First-principles data

We ran PET-MAD-S 1.6 (machine-learned potential) on K2SnBrClI4 (No. 107) (remark: without LO-TO splitting) and found that its top optical phonon is 275 cm⁻¹.
When Cr3GaO (No. 221) is calculated with DFT-PBE, the volume is 11.3 Å³ per atom.
We ran SevenNet-0 (machine-learned potential) on HgZnSeTe (R3m) and found that its volume is 30.1 Å³ per atom.
We ran DFT (LDA) on In3GaAl2N6 (No. 156) and found that its theoretical band gap is 0.36 eV.
We ran SevenNet-l3i5 (machine-learned potential) on CrMoO6 (No. 99) (remark: doubtful: it relaxed to a cell whose proportions differ from the given one's by over 8%) and found that its volume is 15.4 Å³ per atom.
When rock-salt LaSb (No. 225) (+2% biaxial strain in the (001) plane) is calculated with DFT-PBE (remark: without LO-TO splitting), the top optical phonon is 124 cm⁻¹.
When HfSiC2 (No. 186) (-1.5% uniaxial strain along [11-20]) is calculated with optB88-vdW, the theoretical band gap is 0.99 eV.
When Ca3Mn2O8 (No. 166) is calculated with PBEsol+U, the net moment is 0.31 μB per atom.
When CuCl (F-43m) is measured, the band gap is 3.42 eV (single crystal, direct). When zinc-blende CuCl is calculated with B3LYP, the theoretical smallest direct gap is 2.833 eV.
In experiments on RbNbO3 (Amm2), the volume is 13.63 Å³/atom (300 K, diffraction). When perovskite-type RbNbO3 (No. 38) is calculated with DFT (r2SCAN), the volume is 13.9 Å³ per atom.
When Ta3NbC4 (No. 221) (+2.4% biaxial strain in the (001) plane, other dimensions held) is calculated with DFT-PBEsol (remark: doubtful: it includes the strain energy of another functional's geometry), the energy relative to the unstrained cell is 53.84 meV/atom.
We ran GLLB-SC on Cd3ZnSe4 (No. 8) and found that its mean electron mass is 0.10 electron masses.
We ran DFT-PBEsol on CrWMo2O12 (No. 44) and found that its volume is 13.8 Å³ per atom.
When HfMoO5 (No. 107) (at 5 GPa) is calculated with DFT-PBEsol, the lattice constant a is 5.233 Å, the lattice constant c is 9.380 Å, the density is 4.583 g/cm³ and the mean distance to the nearest neighbour is 1.835 Å.
When α-TiO is calculated with DFT (r2SCAN) (remark: doubtful), the density of states within about 0.2 eV of the Fermi level is 0.249 states/eV per atom.
We ran GFN1-xTB (tight binding) on Mo2S3Se (No. 156) (remark: doubtful: it relaxed to a cell whose proportions differ from the given one's by over 8%) and found that its volume is 18.5 Å³ per atom.